DFT results

Sr3SnTe4 (Pm-3m, no. 221) by LDA => B_0 41 GPa
AlNi (R-3m, no. 166) by GGA-PBEsol => B_0 156 GPa; vs observed: AlNi (Pm-3m): bulk modulus = 158 GPa
CsCl-type ScPd by GGA-PBEsol => B_0 124 GPa
AgRu3 (I4/mmm, no. 139) by GGA-PBEsol => B_0 274 GPa